Calculated properties

With VASP (PBEsol with hybrid band edges), we obtain for GaSb doped to 10^20.28 cm⁻³ with beryllium, grown at 700 °C in 10^−0.5 bar of hydrogen with the anion chemical potential a fraction 0.65 of the way from the anion-poor to the anion-rich limit, and subsequently annealed at 550 °C a log10 of the holes per cm³ of 20.28, a log10 of the compensating charge per cm³ of 17.71, a log10 of the solubility per cm³ of 19.97 and a supersaturation of 0.172 eV.
Calculations on trigonal BiMn<sub>2</sub>O<sub>6</sub> in P-31m, no. 162 with r2SCAN+U yield a largest atomic moment of 2.56 μB, a magnetisation of 0.00 T and a lead of parallel spins over the best other order of -11 meV per magnetic atom.
With PBE, we obtain for TiN on 2.1 nm HfO2 and 0.5 nm SiO2, cap plane with 1 Y, oxygen plane with 1 N, contact plane with 4 Hf a work of separation of 5.53 J/m².
Calculations on threefold vacancy in HfO2, 5.4 nm on 3.3 nm of SiO2 with VASP (HSE06 single points, Freysoldt) yield a binding energy of 0.000 eV, a memory window of 4.78 V, a log10 of the retention time in s of 7.62 and a log10 of the erase time in s of 0.166.
Calculations on the H<sub>3</sub>CO–Si(NH)(O)–O–Si–CCH dimer on a surface strained by +1% with PBE yield a strain and crowding energy of 0.75 eV per dimer.
Calculations on trigonal BaGePoO<sub>6</sub> in P312, no. 149 with HSE06 yield a computed least direct gap of 3.24 eV.
Calculations on the (101) orthorhombic Ca<sub>3</sub>Au<sub>4</sub> surface in Immm, no. 71 with PBE yield a surface energy of 0.59 J/m2.
With r2SCAN, we obtain for tetragonal LaZrN<sub>2</sub> in P4/nmm, no. 129 a formation energy of -1.62 eV/atom.
Calculations on tetragonal PrNiAs<sub>2</sub> in P4<sub>2</sub>/mmc, no. 131 with PBEsol (remark: 4f levels left out) yield a computed band gap of 0.00 eV.
Calculations on the (001) monoclinic ZrS<sub>2</sub>Cl<sub>2</sub> surface in C2/m, no. 12 with HSE06, with the vacuum from r2SCAN+rVV10 yield an ionisation energy by HSE06 at the most stable face of 6.70 eV and an electron affinity by HSE06 of 4.43 eV.
Calculations on the (102) surface of Li4BaNi in P4/nbm (no spin) with r2SCAN yield a work function of 2.68 eV.
Calculations on Ir3P2 in P-4m2 with r2SCAN yield a magnetic moment of 0.00 μB/atom.
With r2SCAN, we obtain for the neutral V<sub>Zn</sub> defect in 2H-zinc monosulfide a change of the net moment by a vacancy of 1.23 μB.
Calculations on the (211) surface of RhSn2 in I4/mcm with r2SCAN yield a work function of 4.42 eV.
With PBE, we obtain for the (001) tetragonal CsAcOs<sub>4</sub>P<sub>4</sub> surface in P4/mmm, no. 123 a work function of 1.07 eV.
With r2SCAN, we obtain for tetragonal AgLuS<sub>2</sub> in I4<sub>1</sub>md, no. 109 a computed band gap of 1.32 eV.
Calculations on beta-SrBr2 in Fm-3m with r2SCAN+rVV10 yield a density of 4.14 g/cm³, an energy above competing phases of 19 meV/atom and a cohesive energy of 4.04 eV/atom. When SrBr2 (P4/n) is measured, the density is 4.22 g/cm³ (288 to 298 K) and the cohesive energy is 3.83 eV per atom (heats of formation).
With r2SCAN+rVV10, we obtain for monoclinic ordered Na<sub>0.5</sub>Li<sub>0.5</sub>MgCl<sub>3</sub> in C2/m, no. 12 a volume of 21.8 Å³/atom.
Calculations on monoclinic BeGa<sub>5</sub>Te<sub>6</sub> in Cm, no. 8 with r2SCAN yield a volume of 29.7 Å³/atom.
With r2SCAN, we obtain for Li2ZnSiO4 in Pmn21 a hole self-trapping energy of 0.65 eV and a depth of the self-trapped hole's level of 1.82 eV.
With HSE06, we obtain for cristobalite-like GeSe2 in I-42d a computed band gap of 2.37 eV. When GeSe2 (P21/c) is measured, the band gap is 2.74 eV (at an unstated temperature).
With r2SCAN, we obtain for triclinic Li<sub>5</sub>O<sub>2</sub>(OH) in P-1, no. 2 a density of 1.94 g/cm³ and a cohesive energy of 3.92 eV/atom.
With r2SCAN, we obtain for tetragonal BaAcGaO<sub>4</sub> in I4mm, no. 107 a magnetic moment of 0.00 μB/atom.
With VASP (PBEsol with hybrid band edges), we obtain for GaSb with 12% AlSb, doped with 10^19.8 cm⁻³ Zn, grown at 700 °C with anion share 1 (remark: in holes, at the solubility limit) a log10 of the doping limit per cm³ of 20.44.